Crystal  Space group  Case  Method  Remark  Result  measured
beta-NbRu(211) surface  -  -  DFT (r2SCAN)  -  workfunction 4.05 eV  -
LiCaN  Pnma  -  DFT (r2SCAN)  -  net magnetic moment μ 0.00 μB per atom  -
Na3Sm2Er3Cl18  P-6  -  r²SCAN+rVV10  -  density 4.28 g/cc; decomposition energy ΔEd (compound minus competing phases) 25 meV/atom  -
GaIn3As4 strained by +1.2%  -  -  DFT-PBEsol  -  mixing enthalpy ΔH_mix relative to the binaries 13.2 meV/atom  -
PdSnF8(100) surface  C2  -  rev-vdW-DF2  -  ionisation energy 9.71 eV  -
LiBaN(10-11) surface  P6_3/mmc  another cut  DFT-PBE  perhaps lowered by a distortion  surface formation energy 0.11 J/m²  -
CeAsH(10-12) surface  P6_3/mmc  -  r²SCAN+rVV10  -  surface formation energy 1.32 J/m²  -
Zr3N4 (trizirconium tetranitride)  P6_3/m  -  DFT (r2SCAN)  -  mean atomic volume 15.0 A^3/atom  Zr3N4 (I-43d): volume 10.94 Å³/atom (diffraction)